Computed values

In₂PbI₆ in R3, no. 146 was studied in DD-r²SCANH+SOC, where its calculated minimum vertical band gap equals 2.246 eV.
Within DFT-HSE06, Cs2SbOF5 in I4mm (on the lattice of Cs2BiOF5) is found to have a calculated minimum vertical band gap of 5.012 eV.
Within HSE06+D3, CSe2 in Cmce (at 4.5 GPa) is found to have a calculated minimum vertical band gap of 2.020 eV.
Within DFT-HSE06, YIn2AlN4 in Cmmm is found to have a calculated minimum vertical band gap of 1.534 eV.
Within HSE06+D3(BJ), Ti2SnS5Se in P3m1 is found to have a calculated minimum vertical band gap of 0.600 eV.
ZnIn₄N₄S in R3m, no. 160 was studied in DFT-HSE06, where its calculated minimum vertical band gap equals 0.445 eV.
Sr₃PbSe₄ in Pmmm, no. 47 was studied in DFT-HSE06, where its calculated minimum vertical band gap equals 2.623 eV and its hole effective mass mh* harmonically averaged over directions equals 0.403 m₀.
Within DFT-PBEsol, K₃GeSe₃ in C2/m, no. 12 (ε_biax = -2.4% in the (010) plane) is found to have a calculated minimum vertical band gap of 1.973 eV.
YSc₆InN₈ in Cmmm, no. 65 was studied in DFT-HSE06, where its calculated minimum vertical band gap equals 1.454 eV.
CdIn₂SnO₆ in R3, no. 146 was studied in DFT-PBEsol, where its calculated minimum vertical band gap equals 1.003 eV.
SrZnO₂ in R3̄m, no. 166 (ε_biax = -2.4% in the (0001) plane) was studied in LC-ωPBE, where its calculated minimum vertical band gap equals 9.947 eV. Experiment gives SrZnO2 (Pnma) a band gap of 3.95 eV (nanostructure, optical absorption edge).
Pb₂GeO₄ in P1, no. 1 was studied in vdW-DF3-opt1, where its calculated minimum vertical band gap equals 1.839 eV.
Within DFT-HSE06, Ga₂Al₂P₃Sb in C2, no. 5 (pressure: 1.5 GPa) is found to have a calculated minimum vertical band gap of 1.756 eV.
Within M08-HX, Be₂Al₂Si₂P₅N in P1, no. 1 (-2.4% uniaxial deformation along [100]) is found to have a calculated minimum vertical band gap of 4.047 eV.
Sb4O2S2TeSe in Cm (+1% uniaxial strain along [010]) was studied in HSE06+D3(BJ), where its calculated minimum vertical band gap equals 1.327 eV.
In₃Al₂GaSb₆ in P31m, no. 157 (ε_biax = +0.75% in the (0001) plane) was studied in DFT-r2SCAN, where its calculated minimum vertical band gap equals 0.448 eV.